First-principles data

Compound & Symmetry & System & experiment & Method & Volume [Å³ per atom] \\
\hline
InGaAlN$_3$ & #25 & Pmm2 ordered phase, 60% dissimilar pairs & - & PBEsol & 12.3 \\
tin(II) oxide & #64 & under an applied pressure of 2 GPa & SnO (P4/nmm) at ambient pressure: volume 17.46 Å³/atom (diffraction) & rev-vdW-DF2 & 16.8 \\